Calculated properties

formula  space group  system  experiment  method  volume [Å³ per atom]
CaYPt₂  Fm3̄m  -  -  SevenNet-l3i5 (machine-learned potential)  21.3
Mg2Hg4Te3Se3  P1  -  -  r²SCAN  31.6
AlB₃P₄  Cm  -  -  PBEsol  13.6
RhPtAl₂  Pmmm  -  -  r2SCAN+SOC  13.8
NaLaSeS  C2/m  -  -  PET-OMat-S (machine-learned potential)  27.3
VMnSi2  F-43m  -  -  PBEsol  11.8
Ba₃Br₂Cl₄  Amm2  -  -  r²SCAN  31.7
TiSi3C4  R3m  at 16 GPa  -  PET-MAD-S 1.6 (machine-learned potential)  10.3
GeSi3  Pmmn  -  -  SCAN0  20.3
SnSi6C  Pm  -  -  PBEsol  18.3
MnCo2Al  Fm-3m  -  -  CHGNet 0.3.0 (machine-learned potential)  11.6
calcium ruthenium trioxide  Cmcm  -  CaRuO3 (Pnma): volume = 11.29 Å³/atom (diffraction)  PBEsol  10.9